At the DFT-PBEsol level, Ti₆PtAs₂ in P-62m, #189 shows an average volume per atom of 15.9 Å^3/atom.
According to HSE12, RbOsF₆ in R-3m, #166 (remark: without LO-TO splitting) has a highest optical phonon frequency at Γ of 705 cm-1.
According to PET-OMAD-S+D3(BJ) (machine-learned potential), CaZnAsCl in R-3m, #166 has a Hill-averaged shear modulus GH of 25.31 GPa, a Young's modulus (Voigt–Reuss–Hill average) of 63.36 GPa, an elastic modulus C11 of 103.4 GPa, an elastic modulus C12 of 36.67 GPa, an elastic modulus C13 of 24.28 GPa and an elastic modulus C33 of 44.31 GPa.
According to DFT-r2SCAN, Ru₂Cu₂Zn₃Cd in Fmmm, #69 (+1% isotropic strain within the (001) plane) has a lowest zone-center optical phonon frequency (negative if imaginary) of 60.02 cm-1.
According to DFT-PBEsol, rock salt TaC in Fm-3m, #225 (uniaxially strained by +1.5% along [110]) has a density of states within about 0.2 eV of the Fermi energy of 0.312 states/eV per atom, an average electron speed at the Fermi level of 9.478 10⁵ m/s, a direction-averaged Drude plasma frequency of 8.259 eV, a ρ × λ (directional average) of 6.975 10⁻¹⁶ Ω m², an energy relative to the unstrained structure of 3.444 meV atom⁻¹ and a uniaxial stress σ (positive in tension) of 6.905 GPa. When unstrained TaC (Fm-3m) is measured, the plasma energy is 7.9 eV (fit to optical phase data).
According to DFT-PBEsol, CaLaCoGa in F-43m, #216 (remark: not the ground state) has an elastic modulus C12 of 39.43 GPa, an elastic modulus C44 of 22.29 GPa, a highest spin magnetic moment among all atomic sites of 1.065 Bohr magnetons, a Poisson's ratio from the Hill-averaged bulk and shear moduli of 0.330, a longitudinal wave velocity of the polycrystalline aggregate of 3.600 km s⁻¹ and a polycrystalline transverse sound velocity of 1.815 km s⁻¹.
According to DFT-HSE06, Cd₃HgS₃Se in Amm2, #38 has an average volume per atom of 26.4 Å^3/atom.
According to SevenNet-l3i5 (machine-learned potential), InGa₃PSb₂As in Pmm2, #25 (remark: without LO-TO splitting) has a highest optical phonon frequency at Γ of 317 cm-1.
According to DFT-r2SCAN, Ti₂Pt₂GeSi in R3m, #160 has a static dielectric constant κ of 22.0.
At the DD-RSH-CAM level, SrZnC₂O₆ in R-3, #148 shows a theoretical energy band gap of 8.81 eV.
At the DFT-PBEsol level, anatase TiO₂ (uniaxially strained by +0.8% along [001]) shows an average volume per atom of 11.3 Å^3/atom. In the lab, unstrained TiO2 (I41/amd) shows a volume of 12.01 Å³/atom (diffraction).
According to mBEEF, LuInGa₂N₄ in P3m1, #156 has a me* of 0.16 m_0.
According to DFT-HSE06, B2 PdCu in Pm-3m (-1.5% biaxial strain in the (111) plane) has an average volume per atom of 13.2 Å^3/atom. When unstrained PdCu (Pm-3m) is measured, the volume is 13.34 Å³/atom (diffraction).
At the DFT-PBEsol level, GaN (-1% isotropic strain within the (10-10) plane) shows an energy relative to the unstrained structure of 3.178 meV atom⁻¹ and an average in-plane stress (tensile positive) of -3.935 GPa.
According to DFT-r2SCAN, W₅Al in P4/mmm, #123 has a lowest zone-center optical phonon frequency (negative if imaginary) of 70.20 cm-1.
At the DFT-PBEsol level, ZnCd4In2S8 in I-4m2 shows a polycrystalline transverse sound velocity of 2.013 km s⁻¹ and a Debye temperature from elastic wave velocities of 232.9 K.
According to TM, KLiCdO₂ in P3m1, #156 has a me* of 0.29 m_0.
According to DFT-HSE06, Sc₄GaN₅ in R-3m, #166 has a Debye temperature from elastic wave velocities of 797.3 K.
At the rVV10 level, trigonal GeSb₄Te₇ (uniaxially strained by +1.5% along [11-20]) shows an average volume per atom of 33.3 Å^3/atom.
According to DFT (LDA), In₂TeS in Pmn2₁, #31 has a formation energy per atom of -0.43 eV atom⁻¹.
According to DFT-HSE06, Ba₃Mg₂ZnCu₆ in C2/m, #12 (remark: doubtful: it includes the strain energy of another functional's geometry) has a formation energy per atom of -0.09 eV atom⁻¹.
At the DFT-PBEsol level, ScZr2N in Cmmm shows a lowest zone-center optical phonon frequency (negative if imaginary) of 153.3 cm-1, a λep of 0.376 and an electronic mean free path ℓ at 300 K of 5.599 nm.
At the MACE-MPA-0 (machine-learned potential) level, CaSn2As in P4/mmm shows an elastic modulus C44 of 7.30 GPa, a Poisson's ratio from the Hill-averaged bulk and shear moduli of 0.368, a longitudinal wave velocity of the polycrystalline aggregate of 3.305 km s⁻¹, a polycrystalline transverse sound velocity of 1.512 km s⁻¹ and a Debye temperature from elastic wave velocities of 172.6 K.
According to DFT-r2SCAN, GaAs ([110]–[001] shear strain: +2.25%) (remark: without LO-TO splitting) has a highest optical phonon frequency at Γ of 269 cm-1. In experiments on unstrained GaAs (F-43m), the highest zone-centre phonon is 267.5 cm⁻¹ (zone-centre TO phonon).
At the DFT-HSE06 level, Zr₃MoSi₂ in Cmmm, #65 shows a formation energy per atom of -0.56 eV atom⁻¹.
At the HSE06+D3(BJ) level, GaAl2Te3 in C2/m (remark: doubtful) shows a me* of 0.36 m_0.
According to DFT-r2SCAN, TiIrPt₂ in P4/mmm, #123 has a bulk resistivity × MFP, basal plane of 12.63 10⁻¹⁶ Ω m² and a product of resistivity and electron mean free path along the c direction of 9.103 10⁻¹⁶ Ω m².
According to DFT-PBEsol, NaAgYInI₆ in R3, #146 has a static dielectric constant κ of 11.9.
At the MS-B86bl level, CdO in I4/m, #87 (uniaxially strained by +3.6% along [100]) shows a theoretical energy band gap of 0.46 eV. Experiment gives unstrained CdO (Fm-3m) an optical gap of 2.2 eV.
At the r2SCAN+rVV10 level, ZrIr₂SSe₅ in Cm, #8 (at a pressure of 1.5 GPa) shows an average volume per atom of 20.6 Å^3/atom.
At the DFT-PBEsol level, Rb2LiIrO6 in Fm-3m shows a median optical transition energy E_med of 1.637 eV and a Poisson's ratio from the Hill-averaged bulk and shear moduli of 0.328.
At the DFT (LDA) level, MgScAu₂ in P4/mmm, #123 shows an average volume per atom of 17.6 Å^3/atom.